Simulation summary

We ran r2SCAN+D3(BJ) on a neutral Cd monovacancy (next to 1 S and 3 Te) in Cd3MgSTe3 (R3m) (periodic cell with 32 atoms) (remark: doubtful) and found that its M_tot per cell is 0.243 μ_B and its maximum local spin moment is 0.058 μ_B.
When Zn4CdSe4Te (Imm2) is calculated with r²SCAN, the average electron effective mass is 0.11 m₀.
When the (100) surface of YMnPdSi2 (I-4m2) (4.0 Å film) is calculated with PBEsol, the total magnetic moment per atom is 0.68 μ_B/atom.
We ran PET-OMat-S (machine-learned potential) on the (010) surface plane of Al3AgTi2 (Cmmm) (18.6 Å slab) and found that its surface energy per unit area is 1.73 J/m2.
We ran r2SCAN+rVV10 on the (110) surface plane of Al5Cu3NiCo (P4mm) (6.2 Å slab) and found that its E_vac − EF is 4.82 eV.
We ran PBEsol on hcp Cu and found that its average volume per atom is 11.4 Å³ per atom. As measured, Cu (Fm-3m) has a volume of 11.81 Å³/atom (diffraction).
When TiScSrBaO6 (F-43m) is calculated with PBEsol, the transverse elastic wave velocity in the polycrystal is 4.000 km s⁻¹ and the elastic-constant Debye temperature TD is 563.3 K.
When As substituting for O in 2H-CuAlO2 (P63/mmc) (1 in 16) is calculated with DD-r2SCANH, the calculated largest Eg near the Fermi energy is 1.114 eV, the calculated electronic gap between occupied and empty levels is 0.000 eV, the M_tot per cell is 1 μ_B and the maximum local spin moment is 0.243 μ_B.
When the (100) surface plane of Pt7Ti (I4/mmm) (7.8 Å slab) is calculated with PBEsol, the surface energy per unit area is 2.39 J/m2.
When Ti6In6P2N (C2/m) is calculated with PET-OMAD-S (machine-learned potential), the Voigt–Reuss–Hill shear modulus is 46.38 GPa, the aggregate Young's modulus Y (VRH) is 118.5 GPa, the highest zone-center phonon frequency of the computed cell is 531.5 1/cm, the ΔH_mix relative to Ti2In2N (R-3m) and Ti2In2P (R-3m) is 24.04 meV atom⁻¹, the Poisson's ratio (Voigt–Reuss–Hill average) is 0.278 and the isotropic aggregate VP is 4.877 km s⁻¹.
We ran r2SCAN+SOC on a neutral Ru vacancy (next to 6 Ru, 6 Ti and 2 Zn) in Ti5Ru6Zn (Immm) (24-atom cell, from the pure elements) (remark: doubtful: it includes the strain energy of another functional's geometry) and found that its formation energy is 2.31 eV.
When the (001) surface of In4Bi (C2/m) (5.5 Å film) is calculated with HSE12s (remark: doubtful: it includes the strain energy of another functional's geometry), the surface energy per unit area is 0.32 J/m2.
When a neutral C monovacancy (next to 4 Ta and 1 Ti) in TiTa3C3Si (Cm) (vs. pure elements, 24 atoms/cell) is calculated with PET-OMAD-S (machine-learned potential), the formation energy is 1.28 eV.
We ran LDA on In replacing Zn in Al3Zn (C2/m) (1 in every 9 substituted) and found that its N(E) within ~0.4 eV of EF is 0.371 states/eV per atom.
When the (0001) surface plane of Ni3V (P63/mmc) (8.2 Å slab) is calculated with MEAM (force field), the surface energy per unit area is 1.77 J/m2.
When Pd6SeS (Amm2) is calculated with r²SCAN, the N(E) within ~0.4 eV of EF is 0.496 states/eV per atom.
When Ti replacing Sr in cubic perovskite SrSiO3 (1 in every 8 substituted) is calculated with HSE06 (remark: doubtful), the substitution energy is 2.75 eV.
We ran r²SCAN on the (10-10) surface plane of CuCs5As2 (R-3m) (5.3 Å slab) and found that its mean nearest-neighbour (NN) spacing is 3.049 Å, its slab thickness between the outermost nuclei is 6.571 Å and its minimum interatomic distance is 2.286 Å.
When a neutral Pb-on-Po antisite in PbPo (Fm-3m) (32-atom cell, Po-rich) is calculated with PET-MAD-S 1.6 (machine-learned potential), the formation energy is 1.82 eV.
When the (110) surface plane of InPtY2 (P4/mmm) (10.0 Å slab) is calculated with rMS-RPBEl (remark: doubtful: it includes the strain energy of another functional's geometry), the surface energy per unit area is 0.90 J/m2.
When the (110) surface of NaTaN2 (I-42d) (11.3 Å film) is calculated with TASK, the calculated lowest direct band-gap energy E_dir is 2.602 eV.
We ran PBEsol on a neutral C interstitial in NbTi5CN5 (P3m1) (periodic cell with 48 atoms) and found that its N(E) within ~0.4 eV of EF is 0.374 states/eV per atom.
We ran r²SCAN on Rb2GeClIBr2 (Immm) and found that its heat of formation is -1.46 eV per atom.
When Zr replacing Cr in MoSi2-type AlCr2 (1 in every 18 substituted) is calculated with r²SCAN, the a-axis lattice constant is 2.979 Å, the c-axis length is 8.666 Å, the ⟨dNN⟩ (dopant site, 4-fold coordination) is 2.540 Å and the relative variation of the volume per atom is 3.830 %.
When ZnSe (Cmc21) is calculated with HSE06, the average volume per atom is 23.2 Å³ per atom. Experimentally, ZnSe (F-43m) has a volume of 22.76 Å³/atom (diffraction).
We ran r²SCAN on double perovskite NbAlCa2O6 (remark: doubtful) and found that its reciprocal of the direction-averaged inverse hole effective mass is 3.619 m₀.
We ran PBEsol on the (001) surface plane of Ni2SeTe2 (P-1) (14.9 Å slab) and found that its N(E) within ~0.2 eV of EF is 0.645 states/eV per atom.
When Na substituting for Ta in TaGe2 (P6222) (16.7% Na) is calculated with r²SCAN, the N(E) within ~0.4 eV of EF is 0.322 states/eV per atom.
When the (100) surface plane of W2SrBaO8 (I-4m2) (11.8 Å slab) is calculated with SevenNet-l3i5 (machine-learned potential), the surface energy per unit area is 0.26 J/m2.
When a (0001) film of V (about 11 Å thick, with Nb for the outermost V) is calculated with vdW-DF2, the N(E) within ~0.2 eV of EF is 1.593 states/eV per atom.
We ran DD-PBE0 on Y2STeSe (Cm) and found that its calculated energy band gap is 2.24 eV.
We ran vdW-DF-C09 on the (100) surface plane of TiNb3Hf2C6 (C2/m) (14.3 Å slab) and found that its E_vac − EF is 3.41 eV.